First-principles data

## 2H-indium(III) arsenide
LDA results
remark: doubtful
shear modulus (Hill average): 25.73 GPa
Young's modulus (Hill average): 67.46 GPa
elastic constant C11: 95.60 GPa
elastic constant C12: 48.15 GPa
elastic constant C13: 32.82 GPa
elastic constant C33: 116.1 GPa
experimental value: InAs (F-43m): shear modulus = 29.5 GPa (isotropic average of measured elastic constants), Young's modulus = 76 GPa (polycrystal)

## Fe₃CoNi₈ (No. 47)
EAM (force field) results
shear modulus (Hill average): 67.82 GPa
Young's modulus (Hill average): 178.2 GPa
Poisson's ratio (Hill average): 0.314
longitudinal speed of sound in a polycrystal: 5.371 km/s
transverse speed of sound in a polycrystal: 2.798 km/s
elastic Debye temperature: 417.6 K

## gallium(III) antimonide (GaSb)
PBE results
remark: doubtful
shear modulus (Hill average): 27.54 GPa
Young's modulus (Hill average): 68.54 GPa
elastic constant C11: 70.93 GPa
elastic constant C12: 31.59 GPa
elastic constant C44: 34.50 GPa
Poisson's ratio (Hill average): 0.244
experimental value: shear modulus = 34 GPa (polycrystal, 298 K), Young's modulus = 88 GPa (zincblende, isotropic polycrystal average), C11 = 88.5 GPa (single crystal, 298 K, adiabatic), C12 = 40.4 GPa (single crystal, 298 K, adiabatic), C44 = 43.2 GPa (zinc blende, 300 K), Poisson's ratio = 0.3 (sphalerite)

## Sn₂GeSi (No. 25)
MACE-MPA-0 (machine-learned potential) results
shear modulus (Hill average): 16.21 GPa
Young's modulus (Hill average): 44.00 GPa

## wurtzite SiGe (P63mc)
PET-OMat-S (machine-learned potential) results
shear modulus (Hill average): 51.93 GPa
Young's modulus (Hill average): 125.4 GPa
energy relative to the P3m1 structure: 7.98 meV/atom
Poisson's ratio (Hill average): 0.208
Vickers hardness (empirical estimate): 7.842 GPa
longitudinal speed of sound in a polycrystal: 6.078 km/s

## Hf₃Ti₂Si₃ (No. 193)
PET-OMAD-S (machine-learned potential) results
shear modulus (Hill average): 76.38 GPa
Young's modulus (Hill average): 192.0 GPa
elastic constant C11: 256.4 GPa
elastic constant C12: 118.9 GPa
elastic constant C13: 46.12 GPa
elastic constant C33: 258.4 GPa

## Al2CTe (R3m)
rev-vdW-DF2 results
shear modulus (Hill average): 40.75 GPa
Young's modulus (Hill average): 101.1 GPa
elastic constant C11: 167.0 GPa
elastic constant C12: 36.74 GPa
elastic constant C13: 22.15 GPa
elastic constant C33: 106.5 GPa

## In₂AlAs₃ (No. 156), same cell size and shape as In₂GaAs₃
PBE results
shear modulus (Hill average): 28.52 GPa
Young's modulus (Hill average): 72.21 GPa
elastic constant C11: 94.02 GPa
elastic constant C12: 32.94 GPa
elastic constant C13: 26.45 GPa
elastic constant C33: 103.0 GPa

## In₂GaAs₃ (No. 119), same cell size and shape as In₂GaP₃
PBEsol results
shear modulus (Hill average): 29.00 GPa
Young's modulus (Hill average): 79.13 GPa
elastic constant C11: 144.9 GPa
elastic constant C12: 60.72 GPa
elastic constant C13: 84.94 GPa

## BaSrSnTiO₆ (No. 25)
LDA results
shear modulus (Hill average): 98.61 GPa
Young's modulus (Hill average): 246.6 GPa
Poisson's ratio (Hill average): 0.251
longitudinal speed of sound in a polycrystal: 6.811 km/s
transverse speed of sound in a polycrystal: 3.929 km/s

## thallous chloride (TlCl) (No. 225)
r²SCAN+SOC results
shear modulus (Hill average): 6.75 GPa
Young's modulus (Hill average): 18.37 GPa
elastic constant C11: 48.29 GPa
elastic constant C12: 9.09 GPa
elastic constant C44: 2.65 GPa
Poisson's ratio (Hill average): 0.362
experimental value: TlCl (CsCl type, Pm-3m): Poisson's ratio = 0.33 (300 K, Hill average from single-crystal constants, ultrasonic pulse); TlCl (Pm-3m): shear modulus = 9 GPa, Young's modulus = 24 GPa

## zinc-blende ZrC (F-43m)
LDA results
shear modulus (Hill average): 33.29 GPa
Young's modulus (Hill average): 93.43 GPa
elastic constant C11: 184.6 GPa
elastic constant C12: 149.4 GPa
elastic constant C44: 50.97 GPa
experimental value: ZrC (Fm-3m): shear modulus = 164.5 GPa, Young's modulus = 402 GPa (nanoindentation)

## HgZnSnS₄ (No. 82)
PET-OMat-S (machine-learned potential) results
shear modulus (Hill average): 16.37 GPa
Young's modulus (Hill average): 41.44 GPa
elastic constant C11: 40.72 GPa
elastic constant C12: 19.89 GPa
elastic constant C13: 25.09 GPa
elastic constant C33: 46.02 GPa

## Si₃C₂Ge (No. 156)
PET-OMat-S (machine-learned potential) results
shear modulus (Hill average): 53.18 GPa
Young's modulus (Hill average): 140.8 GPa
elastic constant C11: 210.2 GPa
elastic constant C12: 75.86 GPa
elastic constant C13: 101.1 GPa
elastic constant C33: 231.8 GPa

## SrAs₂O₆ (No. 162)
vdW-DF results
shear modulus (Hill average): 52.80 GPa
Young's modulus (Hill average): 134.6 GPa
elastic constant C11: 228.8 GPa
elastic constant C12: 86.82 GPa
elastic constant C13: 46.46 GPa

## KNbCl6 (F-43m)
optB88-vdW results
shear modulus (Hill average): 6.15 GPa
Young's modulus (Hill average): 16.27 GPa
energy relative to the P21 structure: 6.77 meV/atom
Poisson's ratio (Hill average): 0.323
longitudinal speed of sound in a polycrystal: 3.092 km/s
transverse speed of sound in a polycrystal: 1.581 km/s

## Y₂GeSiO₇ (No. 8)
SevenNet-l3i5 (machine-learned potential) results
shear modulus (Hill average): 50.79 GPa
Young's modulus (Hill average): 134.7 GPa

## caesium iodide (CsI) (No. 194), at 1 gigapascals
PBE+D4 results
shear modulus (Hill average): 2.97 GPa
Young's modulus (Hill average): 8.32 GPa
elastic constant C11: 13.90 GPa
elastic constant C12: 13.30 GPa
elastic constant C13: 12.96 GPa
experimental value: CsI (CsCl type, Pm-3m) at ambient pressure: shear modulus = 7.3 GPa; CsI (cubic, Pm-3m) at ambient pressure: Young's modulus = 18 GPa (polycrystal, 293 K)

## Nb3P (I-42m)
PET-OMat-S (machine-learned potential) results
shear modulus (Hill average): 68.34 GPa
Young's modulus (Hill average): 183.2 GPa
elastic constant C11: 249.1 GPa
elastic constant C12: 172.4 GPa
elastic constant C13: 142.7 GPa
elastic constant C33: 311.7 GPa

## HfZrSnSiO₈ (No. 47)
MACE-MPA-0 (machine-learned potential) results
shear modulus (Hill average): 92.48 GPa
Young's modulus (Hill average): 241.7 GPa
Poisson's ratio (Hill average): 0.306
longitudinal speed of sound in a polycrystal: 7.185 km/s
transverse speed of sound in a polycrystal: 3.796 km/s
elastic Debye temperature: 555.9 K

## BaSrRu2O6 (P4/mmm)
MACE-MPA-0 (machine-learned potential) results
shear modulus (Hill average): 58.91 GPa
Young's modulus (Hill average): 157.9 GPa
elastic constant C11: 225.9 GPa
elastic constant C12: 135.0 GPa
elastic constant C13: 131.8 GPa
elastic constant C33: 232.3 GPa

## HfMoSi (No. 156)
PET-OMAD-S (machine-learned potential) results
shear modulus (Hill average): 38.25 GPa
Young's modulus (Hill average): 105.6 GPa
elastic constant C11: 197.3 GPa
elastic constant C12: 88.69 GPa
elastic constant C13: 144.2 GPa
elastic constant C33: 212.1 GPa

## body-centered cubic nickel
MEAM (force field) results
remark: doubtful: the cell is unstable against strain in DFT
shear modulus (Hill average): 51.95 GPa
Young's modulus (Hill average): 142.6 GPa
Poisson's ratio (Hill average): 0.373
experimental value: Ni (Fm-3m): shear modulus = 76 GPa (electroformed), Poisson's ratio = 0.306 (293 K); Ni (fcc, Fm-3m): Young's modulus = 214 GPa

## RuCoTiSi₆ (No. 44)
SevenNet-l3i5 (machine-learned potential) results
shear modulus (Hill average): 56.59 GPa
Young's modulus (Hill average): 149.9 GPa
Poisson's ratio (Hill average): 0.324
longitudinal speed of sound in a polycrystal: 6.762 km/s
transverse speed of sound in a polycrystal: 3.448 km/s
elastic Debye temperature: 470.7 K